First-principles data

With LDA, we obtain for a Sn_Ga center (site 2 of 4) in ordered Ga₀.₈Al₀.₂As (Cm, No. 8) (1 out of 12) a calculated widest gap near the Fermi level of 0.243 eV and a calculated gap between filled and empty levels of 0.000 eV. In experiments on Ga0.8Al0.2As (alloy, F-43m), the band gap is 1.7 eV (film, host layers of quantum well solar cell).
With PBEsol, we obtain for a neutral Sn vacancy in cubic BaSnO3 (Pm-3m) (40-atom cell) (remark: doubtful: the moment doesn't fit the electron count, so bands are partly filled on this k-mesh) a calculated widest gap near the Fermi level of 1.909 eV and a calculated gap between filled and empty levels of 0.000 eV. In the lab, undoped BaSnO3 (cubic perovskite, Pm-3m) shows a band gap of 2.99 eV (single crystal, 300 K, optical absorption).
With LDA, we obtain for a Ga_Al⁰ center in scandium gallium aluminum oxide Sc₂GaAlO₆ (R3, No. 146) (calculated in a cell of 40 atoms) a calculated widest gap near the Fermi level of 4.315 eV and a calculated gap between filled and empty levels of 4.315 eV.
Calculations on a Te_I center in Sr₂H₃I (P3̄m1, No. 164) (1 out of 4) with HSEsol yield a calculated widest gap near the Fermi level of 2.565 eV and a calculated gap between filled and empty levels of 0.000 eV.
Calculations on a V_Zn⁰ center in ordered Mg₀.₅Zn₀.₅O (P4̄m2, No. 115) (calculated in a cell of 32 atoms) with PBE yield a calculated widest gap near the Fermi level of 2.159 eV and a calculated gap between filled and empty levels of 0.000 eV. When Mg0.5Zn0.5O (alloy) is measured, the band gap is 4.5 eV (film, metastable solid solution).
Calculations on SnSSe (P2₁/m, No. 11) with HSE06@PBE yield a calculated widest gap near the Fermi level of 1.209 eV and a calculated gap between filled and empty levels of 1.209 eV. Experimentally, SnSSe (alloy, P-3m1) has a band gap of 1.59 eV (nanostructure, diffuse reflectance).
With PBE, we obtain for a neutral Ca vacancy in CaCN2 (R-3m) (32-atom cell) (remark: doubtful: the moment doesn't fit the electron count, so bands are partly filled on this k-mesh) a calculated widest gap near the Fermi level of 3.564 eV and a calculated gap between filled and empty levels of 0.000 eV.
With PBE0, we obtain for a V_Se⁰ center in ordered HgTe₀.₇₅Se₀.₂₅ (P4̄3m, No. 215) (calculated in a cell of 32 atoms) a calculated widest gap near the Fermi level of 1.414 eV and a calculated gap between filled and empty levels of 1.414 eV.
With PBE+D3, we obtain for a Pb_Sb center in K₂Sb₂Al₂O₇ (P3̄m1, No. 164) (1 out of 4) a calculated widest gap near the Fermi level of 2.706 eV and a calculated gap between filled and empty levels of 0.429 eV.
Calculations on a F_O center in soda niter (NaNO₃) (dopant: F, 16.7%) with HSE06@PBE (remark: doubtful) yield a calculated widest gap near the Fermi level of 2.768 eV.
Calculations on a neutral O vacancy (site 1 of 4) in Mg2CdZnO4 (Pmm2) (32-atom cell) with HSE06 yield a calculated widest gap near the Fermi level of 2.535 eV and a calculated gap between filled and empty levels of 2.535 eV.
Calculations on ordered In₀.₅Al₀.₅P (Cm, No. 8) with PBE yield a calculated widest gap near the Fermi level of 1.559 eV and a calculated gap between filled and empty levels of 1.559 eV. Experimentally, In0.5Al0.5P (zincblende random alloy, F-43m) has a smallest direct gap of 2.6 eV (film, low-temperature optical absorption).
With r2SCAN, we obtain for Fe substituting for Ti in rutile TiO2 (P42/mnm) (1 in 8) (remark: doubtful) a calculated widest gap near the Fermi level of 0.240 eV. Experiment gives undoped TiO2 (rutile, P42/mnm) a band gap of 3.0 eV (bulk).
Calculations on a N_O center (2-fold site) in lanthanum copper indium oxide LaCu₂InO₄ (C2/m, No. 12) (12.5% N-doped, at a (001) biaxial strain of +2% (ordered structure's axes)) with HSEsol (remark: doubtful) yield a calculated widest gap near the Fermi level of 1.466 eV.
With PBEsol, we obtain for a v_Y⁰ center in yttrium gallium vanadium oxide Y₂GaVO₇ (Cm, No. 8) (calculated in a cell of 33 atoms) a calculated widest gap near the Fermi level of 1.970 eV and a calculated gap between filled and empty levels of 0.224 eV.
Calculations on the magnesium cadmium zinc selenide MgCd₂ZnSe₄ (R3m, No. 160) with HSE06 yield a calculated widest gap near the Fermi level of 2.023 eV and a calculated gap between filled and empty levels of 2.023 eV.